DFT results

We ran r²SCAN on Mg7CrO16 in P1 and found that its shear modulus is 91 GPa and its Young modulus is 226 GPa. We ran r²SCAN on Mg3Ir5B2 in Pbam and found that its total magnetic moment per atom is 0.00 Bohr magnetons per atom. We ran r²SCAN on the (210) surface of ZrCuSi in Pnma and found that its r2SCAN-calculated energy of nondissociative adsorption of H2 is -0.37 eV. When BaNi3As2 in C2/m is calculated with r²SCAN, the cell volume per atom is 18.0 A^3/atom. We ran LDA on SrAg5 in P6/mmm (compare: elements) and found that its LDA equilibrium volume is 19.97 A^3/atom and its E_f (LDA) is -0.191 eV atom⁻¹. In experiments on it, the volume is 21.29 Å³/atom (diffraction). When Sr3La4O9 in Cc is calculated with DD-RSH-CAM with spin-orbit coupling, the calculated electronic band gap is 6.51 eV. When Sn2Mg5K in R-3m is calculated with r²SCAN, the total magnetic moment per atom is 0.00 Bohr magnetons per atom. When U2K2O7 in P21/c is calculated with HSE06, the calculated electronic band gap is 3.69 eV. We ran r²SCAN on Sn2Cu2Th in P4/nmm and found that its crystallographic density Dx is 9.54 g/cc, its formation energy ΔEcp relative to the most competing phases is 12 meV atom⁻¹, its energy of cohesion is 4.42 eV atom⁻¹ and its total DOS at the Fermi energy is 0.22 per eV per atom. When Ta2AlO6 in Cmmm is calculated with HSE06, the calculated direct gap Eg^dir is 1.17 eV. When the (101) surface of HgAl2S4 in I-4 is calculated with r²SCAN, the surface energy is 0.56 J/m2. When a S_i center in Bi3O2S3 in I4/mmm is calculated with the study of a defect (r2SCAN+rVV10, against HSE06's band edges), the defect formation energy at mid-gap under the most favorable growth conditions is 1.73 eV and the ΔEf of the interstitial (EF at mid-gap, μ of the pure element) is 1.32 eV. When Ti2MgO5 in C2/c is calculated with r2SCAN+U, the shear modulus is 90 GPa and the Young modulus is 230 GPa. In the lab, Ti2MgO5 (Cmcm) shows a Young's modulus of 250 GPa (298 K). We ran PBEsol on Ru3ThSi2 in P6/mmm and found that its cell volume per atom is 16.1 A^3/atom. When K3Au5Pb in Imma is calculated with r²SCAN, the E_form is -0.36 eV atom⁻¹. When YLiB in Cmcm is calculated with RPA on RPBE's orbitals, for r2SCAN's lowest face, the E_surf (RPA) is 0.66 J/m2. We ran r²SCAN on W3Sc2Si4 in Pnma and found that its shear modulus is 111 GPa and its Young modulus is 280 GPa. We ran a fit to the RPA's screening (on r2SCAN's bands) on Ag5LaF8 in I-4m2 and found that its screening parameter is 1.40 Å⁻¹. We ran RPBE on the (010) face of Co5Sc2B4 in Pbam (slab: large) and found that its RPBE adsorption energy of O is -2.07 eV. We ran a search for hops corrected in HSE06 (with a learned potential, which alone relaxed some or all structures) on NiTiO3 in R3c (ion: Cu, by: interstitial, directions: 1) and found that its HSE06 migration barrier of interstitial Cu along the lowest-energy path is 1.538 eV. When Al2Se3O12 in R-3 is calculated with HSE06, the total magnetic moment per atom is 0.00 Bohr magnetons per atom. We ran r²SCAN on the (110) surface of Mg3Nb2O8 in C2/c and found that its surface energy is 0.93 J/m2. When Tl3BSe3 in P21/m (treated as non-magnetic) is calculated with r2SCAN+rVV10, the E_form is -0.38 eV atom⁻¹. When Al2CuAgS4 in I-42m is calculated with HSE06, the calculated electronic band gap is 2.62 eV.